CoNi14In7 in #38, compare: mixture / PBEsol / V_PBEsol 13.63 Å³ per atom / PBEsol formation energy -0.097 eV/atom / maximum local magnetic moment (PBEsol) 1.32 μB
orthorhombic antiperovskite Ca3SiO in #62 / PBE / total magnetic moment per atom 0.00 μB/atom
NbCoBe4 in P6/mmm / r2SCAN / largest site-resolved magnetic moment 1.32 μB / μ_0M_s 0.08 T / abs(P(EF)) 5 % / energy of the lowest non-ferromagnetic order relative to the ferromagnetic state -41.6 meV per magnetic atom
K2CoO3 in #63 / r²SCAN+U / total magnetic moment per atom 0.00 μB/atom
Mg2NiReO6 in #146 / r²SCAN+U+rVV10 / heat of formation -2.15 eV/atom
Nb2O5 in #12 / r²SCAN+rVV10 / decomposition energy ΔEd (compound minus competing phases) 45 meV per atom
TaI3Br in Pm / r²SCAN+rVV10 / total magnetic moment per atom 0.00 μB/atom
SiS2 in #205 / rev-vdW-DF2 / total magnetic moment per atom 0.00 μB/atom
BeAl2S4 in Pmn21 / r2SCAN / density ρ 2.33 g cm⁻³ / decomposition energy ΔEd (compound minus competing phases) -9 meV per atom / cohesive energy (E_coh) 4.50 eV/atom
WTe2 in #62 / r2SCAN / computed bandgap 0.00 eV; vs experiment: WTe2 (1T' monolayer, Pmn21): band gap = 0.06 eV (monolayer, film, doped, ARPES)
FeIn2F4 in I4/mmm / r²SCAN+U / V/N 17.2 Å³ per atom
ZnGaAsTe in Pmn21, start: r²SCAN / G₀W₀@r²SCAN / min. Eg^dir (G0W0, r2SCAN start) 1.68 eV / offset of the smallest direct gap above the band gap in G0W0 starting from r2SCAN 0.00 eV